LaInS2 in R-3m
functional: MACE-MPA-0 (machine-learned potential)
remark: without LO-TO splitting
highest Γ-point phonon frequency: 232 cm^-1

Pt2Ni2AgIrAl6 in I4mm
functional: DFT (PBEsol)
volume: 13.5 Å^3/atom

wolframite NiWO4
functional: DFT (PBEsol)
remark: not the ground state; without LO-TO splitting
highest Γ-point phonon frequency: 829 cm^-1
measured: highest zone-centre phonon = 887 cm⁻¹ (powder, Raman scattering)

Cd3Zn2Se2Te3 in Imm2, +2% (010) biaxial strain, out-of-plane dimension fixed
functional: DFT (r2SCAN)
elastic strain energy: 7.892 meV atom⁻¹
average in-plane normal stress (+ tensile, − compressive): 2.025 GPa

SrRu2GeAs in I4mm
functional: DFT (PBEsol)
stiffness matrix element C33: 118.1 GPa
stiffness matrix element C44: 60.50 GPa
Poisson's ratio (Hill): 0.237
polycrystalline P-wave velocity: 4.823 km s⁻¹
transverse wave speed c_T in a polycrystalline solid: 2.831 km s⁻¹
elastic-constant Debye temperature T_D: 352.4 K

Cd3HgSe3Te in Cm
functional: DFT (r2SCAN)
volume: 30.5 Å^3/atom

Fe7NiN2 in I4/mmm
functional: PET-OMat-S (machine-learned potential)
volume: 10.7 Å^3/atom

ZrSn2Te6 in C2/m
functional: rVV10
average Te-site bond length (3 nearest neighbors): 3.048 Å

HfZrO4 in P-4m2, periodic 1/1 multilayer
functional: DFT (LDA)
highest Γ-point phonon frequency of the simulation cell: 671.6 cm^-1

orthorhombic CuGeO3 in Pmma, biaxial ε_∥ = +1%, (001) plane
functional: HSE03
remark: not the ground state
magnetic moment: 0.20 μB per atom

SrFe2C2 in I4/mmm
functional: MACE-MPA-0 (machine-learned potential)
volume: 13.1 Å^3/atom

Pb3Cd2S5 in R-3m
functional: DFT (PBEsol)
hole effective mass m_h* harmonically averaged over directions: 0.551 m₀

Al4N3P in P-43m, +2.25% biaxial strain in the (001) plane, other dimensions held
functional: DFT (r2SCAN)
mean NN distance: 2.020 Å
minimum distance from P to its nearest neighbors: 2.222 Å
d_max from P to its first coordination shell: 2.222 Å

NBrCl in P-1
functional: rVV10
remark: without LO-TO splitting
highest Γ-point phonon frequency: 2302 cm^-1

TiS in P63/mmc, [1-100] axis strained by -3.6%, remaining dimensions unchanged
functional: DFT (r2SCAN)
computed VBM–CBM gap: 0.00 eV

Zn2Al2Se5 in P-3m1
functional: SCAN
hole effective mass m_h* harmonically averaged over directions: 0.594 m₀